Q: What does DFT (PBE) give for ZrVSiGe (#25) (P = 10 GPa)?
A: The mean density of states in a window of roughly ±0.2 eV centred on E<sub>F</sub> is 0.519 states/eV per atom.

Q: What does PBE0@PBE give for Ga<sub>2</sub>PBr (#160)?
A: The theoretical minimum direct band gap is 2.640 eV.

Task: estimate the DFT-LDA result for Pt<sub>3</sub>Pd<sub>4</sub>NiSi<sub>8</sub> (platinum palladium nickel silicide) (#6) (uniaxial strain ∥ [100]: +3%).
Answer: distance from Pt to its farthest first-shell neighbor 2.925 Å and mean transverse strain ε<sub>trans</sub> -0.975 %

Task: estimate the EAM (force field) result for CoPtAl intermetallic (#156) (remark: doubtful: it relaxed to a cell whose proportions differ from the given one's by over 8%).
Answer: C44 49.94 GPa, Poisson's ratio from the Hill-averaged bulk and shear moduli 0.356, longitudinal acoustic velocity (polycrystalline average) 4.750 km/s, v<sub>t</sub> (polycrystal) 2.245 km/s and Debye temperature derived from elastic moduli 312.8 K

Q: What does GW (G0W0@PBE) give for fluorite-type strontium difluoride ((110) biaxial strain, ε = +2.4%)?
A: The theoretical minimum direct band gap is 10.15 eV.

Q: What does DFT (PBE) give for tetragonal hafnium dioxide (P = 20 GPa)?
A: The static dielectric constant κ is 28.8.
In experiments on HfO2 (phase not stated) at ambient pressure, the static permittivity is 25 (bulk value).

Task: estimate the DFT (PBEsol) result for FePt<sub>2</sub>Ni intermetallic (#123).
Answer: spin polarization P close to the Fermi level -52.12 % and max. atomic spin moment m<sub>s</sub> 3.191 μ_B

Q: What does DFT (PBE) give for LuAuGe (P63mc) (-0.75% uniaxial strain along [11-20])?
A: The lattice constant a is 4.454 Å, the unit cell dimension c is 7.181 Å, the density is 12.04 g/cc, the mean nearest-neighbour distance is 2.746 Å, the shortest Au–neighbor distance in the first coordination shell is 2.648 Å and the distance from Au to its farthest first-shell neighbor is 2.947 Å.
Experiment gives unstrained LuAuGe (P63mc) a = 4.378, c = 7.114 Å (X-ray diffraction).

Q: What does PET-OMat-S (machine-learned potential) give for Pt2PdNiSi4 (Pm)?
A: The cell volume per atom is 14.5 Å³ per atom.

Task: estimate the PET-OMat-S (machine-learned potential) result for CCoTS (#42).
Answer: cell volume per atom 19.8 Å³ per atom
As measured, Cu2CoSnS4 (I-42m) has a volume of 19.63 Å³/atom (diffraction).

Task: estimate the DFT (PBEsol) result for HfMoN2 (P-6m2).
Answer: mean density of states in a window of roughly ±0.2 eV centred on E<sub>F</sub> 0.283 states/eV per atom and mean Fermi velocity ⟨v<sub>F</sub>⟩ 2.383 10⁵ m/s

Task: estimate the DFT (PBE) result for Pd2NiSn (Pmmn).
Answer: cell volume per atom 15.5 Å³ per atom

Task: estimate the DFT (PBE) result for Fe<sub>2</sub>AlB<sub>2</sub> (iron aluminum boride) (#65).
Answer: lattice constant a 2.918 Å, lattice constant b 11.04 Å, unit cell dimension c 2.867 Å, density 5.764 g/cc and mean nearest-neighbour distance 2.015 Å
When it is measured, a = 2.923, b = 11.027, c = 2.865 Å (powder XRD, on the paper's own axes).

Task: estimate the DFT (PBE) result for KBaFe<sub>4</sub>As<sub>4</sub> (potassium barium iron arsenide) (#65).
Answer: ΔE<sub>f</sub> -0.43 eV per atom

Task: estimate the PET-OMat-S+D3(BJ) (machine-learned potential) result for ordered Sc<sub>0.5</sub>In<sub>0.5</sub>N (#160).
Answer: C44 35.49 GPa, Poisson's ratio from the Hill-averaged bulk and shear moduli 0.344, longitudinal acoustic velocity (polycrystalline average) 6.123 km/s, v<sub>t</sub> (polycrystal) 2.983 km/s and Debye temperature derived from elastic moduli 404.5 K

Q: What does HSE06@PBE give for SiGe3C4 (P-43m) (+1.5% biaxial strain in the (111) plane)?
A: The theoretical minimum direct band gap is 2.413 eV.

Task: estimate the PET-OMat-S (machine-learned potential) result for CoNi<sub>2</sub> intermetallic (#164) ([1-100]–[0001] shear strain: +2.25%).
Answer: strain energy per atom 1.364 meV/atom and stress in shear 1.780 GPa

Q: What does DFT (PBE) give for Ni<sub>2</sub>Ga intermetallic (#194)?
A: The cell volume per atom is 11.9 Å³ per atom.

Q: What does GFN1-xTB (tight binding) give for a sheet of WMoS2Se2 (+3.2% biaxial strain in its plane)?
A: The strain energy per atom is 21.52 meV/atom and the mean in-plane stress (σ<sub>xx</sub> + σ<sub>yy</sub>)/2 (negative in compression) is 3.272 N/m.

Task: estimate the GFN1-xTB (tight binding) result for TaSi<sub>5</sub>C<sub>6</sub> (#156).
Answer: C33 389.9 GPa, C44 74.58 GPa, Poisson's ratio from the Hill-averaged bulk and shear moduli 0.271, longitudinal acoustic velocity (polycrystalline average) 8.336 km/s, v<sub>t</sub> (polycrystal) 4.673 km/s and Debye temperature derived from elastic moduli 681.8 K

Task: estimate the rev-vdW-DF2 result for CdSn<sub>3</sub>O<sub>4</sub> (cadmium tin oxide) (#99) (keeping the MgSn<sub>3</sub>O<sub>4</sub> lattice).
Answer: theoretical minimum direct band gap 1.123 eV

Q: What does DFT (PBEsol) give for LaScTa2O8 (Cm, #8) ((001) in-plane biaxial strain of +1.5%)?
A: The cell volume per atom is 13.6 Å³ per atom.

Q: What does PET-OMat-S (machine-learned potential) give for monoclinic lanthanum orthotantalate (#14) (+1.5% axial strain along [100] at fixed cross-section)?
A: The strain energy per atom is 1.554 meV/atom and the uniaxial stress (+ tensile, − compressive) is 2.203 GPa.

Task: estimate the DFT (r2SCAN) result for thorium hexaboride (#221) ((001) biaxial strain, ε = +1.6%).
Answer: lowest optical phonon frequency at Γ (imaginary shown as negative) 162.4 1/cm

Task: estimate the DFT-LDA result for B20 NiSi (P213) (+1.6% biaxial strain in the (001) plane).
Answer: mean density of states in a window of roughly ±0.2 eV centred on E<sub>F</sub> 0.331 states/eV per atom, strain energy per atom 1.907 meV/atom and mean in-plane stress σ<sub>∥</sub> (positive = tensile) 1.651 GPa

Task: estimate the DFT (r2SCAN) result for Na<sub>2</sub>ZnV<sub>3</sub>O<sub>8</sub> (sodium zinc vanadium oxide) (#166).
Answer: max. atomic spin moment m<sub>s</sub> 1.080 μ_B

Q: What does DFT (PBEsol) give for LiNbS3 (R-3) (+1.5% uniaxial strain along [1-100], other dimensions held)?
A: The mean nearest-neighbour distance is 2.370 Å, the shortest S–neighbor distance in the first coordination shell is 2.330 Å and the distance from S to its farthest first-shell neighbor is 2.630 Å.

Q: What does DFT (PBEsol) give for SnSi<sub>2</sub> (tin silicide) (#12) (uniaxial strain ∥ [001]: +2%)?
A: The mean density of states in a window of roughly ±0.4 eV centred on E<sub>F</sub> is 0.173 states/eV per atom, the strain energy per atom is 2.808 meV/atom and the uniaxial stress (+ tensile, − compressive) is 1.734 GPa.

Q: What does DFT (r2SCAN) give for TiO (P63/mmc) (remark: doubtful: it includes the strain energy of another functional's geometry)?
A: The energy relative to the C2/m phase is 51.39 meV/atom.

Q: What does revPBE give for a nanosheet of SnBi<sub>2</sub>Te<sub>4</sub> (tin bismuth telluride)?
A: The conduction band minimum below the vacuum level is 4.17 eV.

Task: estimate the DFT (PBE) result for PbSiGe<sub>6</sub> (#38) (uniaxial strain ∥ [010]: +1.6%).
Answer: distance from Si to its farthest first-shell neighbor 2.545 Å and mean transverse strain ε<sub>trans</sub> -0.370 %

Q: What does DFT (PBEsol) give for MgAl intermetallic (#166)?
A: The mean density of states in a window of roughly ±0.4 eV centred on E<sub>F</sub> is 0.416 states/eV per atom.